Computed values

SnBiSbS$_4$ (I$\bar{4}$m2), at 2 GPa by PET-OMAD-S (machine-learned potential) => V/N 23.7 Å³ per atom
Fe$_4$Ni (Fmmm), +2% biaxial strain in the (001) plane by PBEsol => density of states within about 0.2 eV of the Fermi energy 1.084 states/eV per atom, degree of spin polarisation around E$_F$ 5.27 %, largest local spin magnetic moment μ$_{spin}$ 2.401 Bohr magnetons, mean biaxial stress (tension positive) 6.189 GPa
Zr$_2$CdP$_2$ (P4mm), at 10 GPa by PBEsol => V/N 21.4 Å³ per atom
HfVO$_4$ (Pc), -3% biaxial strain in the (001) plane by PET-OMat-S (machine-learned potential) => energy relative to the unstrained structure 22.15 meV per atom, mean biaxial stress (tension positive) -11.13 GPa
Al1 Cl3 (Pm-3m, #221) by PBE => crystal density 2.142 g/cm3, mean NN distance 2.346 angstrom, unit-cell parameter a 4.693 angstrom, closest interatomic contact involving aluminum 2.346 angstrom [expt.: Al1 Cl3 (C2/m): density = 2.44 g/cm³ (given as relative density)]
MgAl$_2$ (Cmmm) by EAM (force field) => ΔE vs. I4/mmm order -16.51 meV per atom
yavapaiite-type BaSnP$_2$O$_8$ by vdW-DF-C09 => electron band mass 0.68 m₀
anatase-type zirconium(IV) oxide, +3% uniaxial strain along [001] by GW (G0W0@PBEsol) => calculated min. direct gap 6.127 eV [expt.: unstrained ZrO2 (monoclinic, P21/c): smallest direct gap = 5.3 eV (electron energy loss spectroscopy)]
SrRuS$_3$ (Pm$\bar{3}$m) by PBE => density of states within about 0.2 eV of the Fermi energy 0.695 states/eV per atom, degree of spin polarisation around E$_F$ -36.96 %, largest local spin magnetic moment μ$_{spin}$ 1.592 Bohr magnetons
α-trisilicon tetranitride, +0.75% biaxial strain in the (0001) plane by HSE06@PBE => calculated energy band gap 5.95 eV [expt.: unstrained Si3N4 (P31c): optical gap = 5.6 eV (powder, diffuse reflectance edge)]
LuPtCu$_4$ (F$\bar{4}$3m) by PBEsol (remark: without LO-TO splitting) => highest-frequency Γ mode without LO–TO splitting 342 1/cm
ordered CdS$_{0.25}$Te$_{0.75}$ (Pmm2) by SevenNet-l3i5 (machine-learned potential) => E$_{form}$ -0.50 eV atom⁻¹
CuGeSb$_2$S$_5$ (P3m1), +1% biaxial strain in the (0001) plane by LDA (VWN) => calculated energy band gap 0.00 eV
Al7N2P3As2 (Imm2), +2% uniaxial strain along [001] by PBEsol => unit-cell parameter a 3.691 angstrom, lattice parameter b 3.693 angstrom, lattice constant c 36.21 angstrom, crystal density 3.093 g/cm3, mean NN distance 2.214 angstrom, minimum first-shell coordination distance d$_{min}$ of N 2.024 angstrom
Pb$_2$GeSe$_3$ (P$\bar{3}$m1) by PBEsol => V/N 26.0 Å³ per atom
TiCr$_2$NbO$_8$ (Cmmm), at 4 GPa by PBE => unit-cell parameter a 6.443 angstrom, lattice parameter b 6.481 angstrom, lattice constant c 5.975 angstrom, crystal density 4.962 g/cm3, mean NN distance 1.947 angstrom, ⟨d$_{NN}$⟩ (Cr site, 6-fold coordination) 1.945 angstrom
NbWCSi (Pmm2) by PBEsol => density of states within about 0.2 eV of the Fermi energy 0.438 states/eV per atom, average electron speed at the Fermi level 4.045 10⁵ m/s
β-hafnium nitride bromide by PBE+D3(BJ) => electron band mass 0.96 m₀
Lu2CdSe4 (Fd-3m) by PBE => V/N 28.5 Å³ per atom
ordered Sn$_{0.5}$GeSi$_{1.5}$N$_4$ (Pm), +2% uniaxial strain along [010] by PET-OMat-S (machine-learned potential) => energy relative to the unstrained structure 5.338 meV per atom, uniaxial stress σ (positive in tension) 6.861 GPa
ordered HgS$_{0.75}$Te$_{0.25}$ (P3m1) by PET-MAD-S 1.6 (machine-learned potential) => K$_0$ 49 GPa
CdZnTe2 (P-4m2), -2.4% biaxial strain in the (110) plane by bond-order (force field) => energy relative to the unstrained structure 7.963 meV per atom, mean biaxial stress (tension positive) -1.762 GPa
Cr3SnO8 (C2/m), +1.5% biaxial strain in the (001) plane by LDA => density of states within about 0.4 eV of the Fermi energy 0.341 states/eV per atom, largest local spin magnetic moment μ$_{spin}$ 1.976 Bohr magnetons, energy relative to the unstrained structure 3.751 meV per atom, mean biaxial stress (tension positive) 4.372 GPa
ordered Cd$_{0.5}$Zn$_{0.5}$S$_{0.5}$Se$_{0.5}$ (Pmm2), +2.4% uniaxial strain along [010] by PBEsol => d$_{max}$ from Zn to its first coordination shell 2.459 angstrom, average transverse strain -0.798 %